Formula	Space group	System	observed	Functional	Volume [Å³ per atom]
NbWSi4	F222	-	-	PET-MAD-S 1.6 (machine-learned potential)	13.8
Ti3VO8	C222	-3% uniaxial strain along [100]	-	r2SCAN	11.3
Nb4As3P	P1	P1 order with 38% unlike pairs	-	PBEsol	16.7
elpasolite Cs2LiYCl6	Fm-3m	+1% uniaxial strain along [110]	unstrained Cs2LiYCl6 (Fm-3m): volume = 28.82 Å³/atom (diffraction)	PET-MAD-S 1.6 (machine-learned potential)	29.0